Calculated properties

We ran PET-MAD-S 1.6 (machine-learned potential) on InGaAlN3 in P3m1, trigonal and found that its elastic constant C44 is 71.84 GPa. When TiNbCu2 in Pmm2, orthorhombic is calculated with optB86b-vdW, the average volume per atom is 14.7 Å3/atom. When SrSnSi2 in P4/mmm, tetragonal (P = 0.5 GPa) is calculated with r2SCAN, the average volume per atom is 22.8 Å3/atom. When Ti4WCN4 in Imm2, orthorhombic is calculated with SevenNet-0 (machine-learned potential), the bulk modulus B_0 is 278 GPa. When AuCuSn2 in Imm2, orthorhombic (-1.5% uniaxial strain parallel to [010]) is calculated with PBEsol, the average volume per atom is 20.3 Å3/atom. We ran LDA on K3P in P63/mmc and found that its hole effective mass (harmonic mean over directions) is 1.509 m_0. We ran PBE on InGa2AlP4 in Cm, monoclinic and found that its heat of formation is -0.44 eV/atom. When cubic Mg2Ge is calculated with HSEsol, the calculated energy gap is 0.49 eV. Measurements on it find a band gap of 0.53 eV (300 K, indirect). We ran PBE+D3(BJ) on Al4Se3S in P3m1, trigonal and found that its hole effective mass (harmonic mean over directions) is 0.462 m_0. We ran rigid-ion Morse (force field) on fluorite-type SnO2 in Fm-3m, cubic (remark: without LO-TO splitting) and found that its ω_max(Γ) is 660 1/cm. Measurements on SnO2 (rutile, P42/mnm) find a highest zone-centre phonon of 779.2 cm⁻¹ (powder, Raman). When spinel ZnIn2O4 in Fd-3m, cubic is calculated with PBE, the unit-cell edge length a is 9.054 Å, the mass density is 6.426 g/cm³ and the mean nearest-neighbour distance is 2.100 Å. When willemite-II Si3N4 (ε_biax = -1% in the (111) plane) is calculated with SCAN, the average volume per atom is 9.4 Å3/atom. Measurements on unstrained Si3N4 (P63/m) find a volume of 10.39 Å³/atom (150 K, diffraction). We ran optB86b-vdW on In3GaP2As2 in P-4m2 (remark: doubtful: it includes the strain energy of another functional's geometry) and found that its heat of formation is -0.21 eV/atom. We ran PBE+D3(BJ) on Ta2Pt2SSe7 in Pm, monoclinic and found that its average volume per atom is 20.6 Å3/atom. When Ga2GeSiO7 in Cm, monoclinic is calculated with optB88-vdW, the conduction-band effective mass is 0.34 m_0. When RuTiS4 in Cmmm, orthorhombic (P = 10 GPa) is calculated with PBEsol, the N(E) within ~0.2 eV of E_F is 0.600 states/eV per atom. When Ga4PAs3 in Amm2, orthorhombic is calculated with SevenNet-0 (machine-learned potential), the G_VRH is 28.54 GPa, the Young's modulus (Voigt–Reuss–Hill average) is 74.49 GPa, the ν_H is 0.305, the Vickers hardness (empirical model) is 4.309 GPa, the polycrystalline longitudinal sound velocity is 4.587 km s⁻¹ and the polycrystalline shear wave velocity is 2.429 km s⁻¹. We ran HSE06 on Ti3Pt3Ge2Si in P3m1, trigonal and found that its calculated energy gap is 1.64 eV. We ran PBEsol on AlBNP in P3m1, trigonal ((0001) biaxial strain, ε_∥ = -3%, ε_⊥ = 0) and found that its calculated energy gap is 0.59 eV. When Cu2InGaO4 in P-3m1 (at 9 GPa) is calculated with PBEsol, the volumetric change is -5.739 %. When Li2WO4 in Fd-3m is calculated with SevenNet-l3i5 (machine-learned potential), the average volume per atom is 11.4 Å3/atom. Experimentally, Li2WO4 (C2/c) has a volume of 10.36 Å³/atom (diffraction). When CaCO3 in Pnma, orthorhombic (ε_biax = +0.8% in the (001) plane) is calculated with r2SCAN, the strain energy is 0.341 meV atom⁻¹ and the mean in-plane stress σ_∥ (positive = tensile) is 0.709 GPa. We ran revPBE on In2GaPAs2 in Imm2, orthorhombic and found that its calculated energy gap is 0.00 eV. When NaLiMnO3 in Fdd2, orthorhombic is calculated with PBE+U, the heat of formation is -2.01 eV/atom.